Simulation summary

| Crystal | Symmetry | System | Functional | Remark | Result | experiment |
|---|---|---|---|---|---|---|
| SnSe | - | 2D sheet, +3% biaxial strain in its plane | SevenNet-0 (machine-learned potential) | - | softest optical mode frequency at q = 0 (negative if unstable) 42.28 cm-1 | - |
| NiO | Fm-3m | -0.8% biaxial strain in the (001) plane | rigid-ion Morse (force field) | not the ground state | E_strain 1.467 meV atom⁻¹; average of the two in-plane principal stresses (tension taken as positive) -3.268 GPa | - |
| PtSeS | P2/m | P2/m order with 67% unlike pairs | HSE06+D3 | - | cell volume per atom 20.5 Å3/atom | - |
| Hf6MnAsP | P-6 | no spin | r2SCAN-L | - | cell volume per atom 18.4 Å3/atom | - |
| ZrTi2N | Cmmm | - | MS-B86bl | - | cell volume per atom 15.2 Å3/atom | - |
| β-O | R-3m | +1% biaxial strain in the (0001) plane | HSEsol | - | magnetic moment per atom 1.00 Bohr magnetons per atom | - |
| CoCl3 | P-31m | - | GW (G0W0 from HSE06) | doubtful: differences from other cells or methods may come from unequal k-meshes, smearings or other settings | onset energy of strong light absorption (abs. coeff. 10/μm) 4.737 eV | - |
| Nb2MoO6 | P-31m | - | WC | doubtful: it includes the strain energy of another functional's geometry | formation energy per atom -2.37 eV/atom | - |
| RbBrCl2 | R-3m | - | DFT-PBEsol | - | static εr 9.8 | - |
| LaHfNO2 | Pmma | - | rev-vdW-DF2 | - | calculated E_gap 1.20 eV | LaHfNO2 (Pnma): band gap = 3.35 eV |
| C18H4F4N4S4 | P-1 | at 4.5 GPa | rVV10 | doubtful: the cell isn't fully relaxed | cell volume per atom 10.2 Å3/atom | C18H4F4N4S4 (P-1) at ambient pressure: volume = 12.15 Å³/atom (93 K, diffraction) |
| SrVAlS4 | P4/nbm | - | DFT-PBEsol | - | K0 37 GPa | - |